Calculated properties

In experiments on In2Se3 (R-3m), the volume is 27.85 Å³/atom (diffraction). orthorhombic indium(III) selenide (In$_{2}$Se$_{3}$) (Pna2$_{1}$, No. 33) was studied in r2SCAN+rVV10, where its average volume per atom equals 26.1 Å³/atom.

Li2MgSe2 (R3m) was studied in r2SCAN+rVV10, where its computed energy gap equals 3.45 eV.